First-principles data

Mg2IrZn2 (C2/c) by r²SCAN → cell volume per atom 15.5 Å³ per atom
CsMgTlTe2 (C2/m), (010) surface, 7.0 Å film by HSE06 → electron affinity 2.06 eV
monoclinic RuZr5 (C2/m), Hf at the Zr position (13-fold site), substituted fraction x = 1/30 by r2SCAN+SOC → ΔE_sub -0.02 eV
monoclinic ordered Sr2SnSb1.5P0.5 (Cm) by SOGGA11-X → calculated energy band gap 1.47 eV
tetragonal scheelite bismuth vanadate by r²SCAN → cell volume per atom 12.7 Å³ per atom [experimental value: BiVO4 (Pbcn): volume 13.44 Å³/atom (diffraction)]
triclinic Cu13Ni2 (P-1), neutral Cu on the Ni site, simulation box of 30 atoms by r²SCAN → average outward relaxation of the first-neighbor shell around the defect 0.011 Å, maximum change in position of a host atom 0.017 Å
triclinic S2Se2VW (P1), neutral Se vacancy (site 2 of 4), simulation box of 24 atoms by vdW-DF-cx → mean density of states in a window of roughly ±0.4 eV centred on E_F 0.476 states/eV per atom
Fe2Rh6B (Fm-3m) by PET-OMat-S (machine-learned potential) → cell volume per atom 13.2 Å³ per atom
Mg2LaAu4Zn (R-3m), (11-20) surface, 6.8 Å film by r²SCAN → calculated energy band gap 0.00 eV
hexagonal FePt5 (P-62m) by r2SCAN+rVV10 → magnetization M 0.90 μB per atom
monoclinic Hf2Se8SnZr (P2/m), Cl at the Se position (site 2 of 4), substituted fraction x = 1/16 by rVV10 → ΔE_sub -1.56 eV
rhombohedral Ag4Cu3 (R-3m), neutral Cu vacancy (next to 12 Cu), simulation box of 28 atoms by PBEsol → mean density of states in a window of roughly ±0.4 eV centred on E_F 0.288 states/eV per atom
triclinic CdCu2GeS2Te2 (P1) by r²SCAN → optical transition energy (median) 3.589 eV
HfCo4Al3 (P4/mmm) by r²SCAN → mean density of states in a window of roughly ±0.4 eV centred on E_F 0.401 states/eV per atom, spin polarisation near the Fermi level 45.90 %, maximum local spin moment 0.553 Bohr magnetons
tetragonal Bi2Hf2PdRu (I-42d), (010) slab, thickness t = 4.5 Å by HISS+SOC → calculated smallest valence-to-conduction band gap at the same k-point 0.719 eV
tetragonal Ca3In4N4Zn (I4mm) by PBEsol (remark: doubtful) → mean density of states in a window of roughly ±0.4 eV centred on E_F 0.121 states/eV per atom